{"compound": "CoPdNi4 intermetallic", "space_group": "P3m1, #156", "system": "under uniaxial strain of +2.4% in the [11-20] direction", "method": "HISS", "remark": "doubtful: the cell isn't fully relaxed", "V/N [A^3/atom]": 12.8}
{"compound": "BaAg2SiTe3Se", "space_group": "Cm", "method": "HSE06", "calculated bandgap [eV]": 1.16}
{"compound": "Ni2AgZn intermetallic", "space_group": "Fm-3m, #225", "system": "16 GPa", "method": "HISS", "calculated bandgap [eV]": 0.00}
{"compound": "Cu4AlSn", "space_group": "F-43m", "method": "PET-MAD-S 1.6 (machine-learned potential)", "formation enthalpy [eV atom⁻¹]": 0.01}
{"compound": "In3PAs2", "space_group": "Pmm2", "method": "r²SCAN", "average electron effective mass [m_0]": 0.03}
{"compound": "GeSbTe3", "space_group": "R-3", "method": "rVV10", "V/N [A^3/atom]": 33.7}
{"compound": "spinel silicon nitride", "system": "under uniaxial strain of +2.4% in the [001] direction", "method": "M06", "calculated bandgap [eV]": 5.53, "observed": "unstrained Si3N4 (Fd-3m): band gap = 4.85 eV (powder, soft X-ray emission and absorption)"}
{"compound": "Ga3AlP2Sb2", "space_group": "Amm2, #38", "system": "lattice fixed to that of Ga3AlP2As2", "method": "HSE06", "calculated direct gap Eg,dir [eV]": 0.982}
{"compound": "nickel disilicide", "space_group": "Fm-3m, #225", "system": "under uniaxial strain of +3% in the [110] direction", "method": "vdW-DF2", "remark": "without LO-TO splitting", "top zone-centre optical mode [cm⁻¹]": 279}
{"compound": "AuCoP", "space_group": "P4/nmm", "method": "HSE06", "formation enthalpy [eV atom⁻¹]": 0.06}
{"compound": "VWTiRu intermetallic", "space_group": "F-43m, #216", "method": "PBEsol", "bulk modulus B0 [GPa]": 245}
{"compound": "YAgSi (yttrium silver silicide)", "space_group": "P63mc, #186", "method": "HSE06", "density of states N(E) averaged over approximately EF ± 0.2 eV [states/eV per atom]": 0.106}